Simulation summary

Re4Al11 [P-1]
functional: DFT-r2SCAN
interband contribution to ε2 at 3 eV: 17
interband contribution to ε2 at 5 eV: 19

Tb2Rh3Sn5 [Cmc21]
functional: DFT-r2SCAN
heat of formation: -0.77 eV per atom

Ca2PtZn [Amm2]
functional: DFT-r2SCAN
ε1 at 633 nm: -3.0
ε″(633 nm): 11

TlC3H2S [P-1]
functional: DFT-r2SCAN
volume per atom: 14.8 Å^3/atom
observed: volume = 14.46 Å³/atom (298 K, diffraction)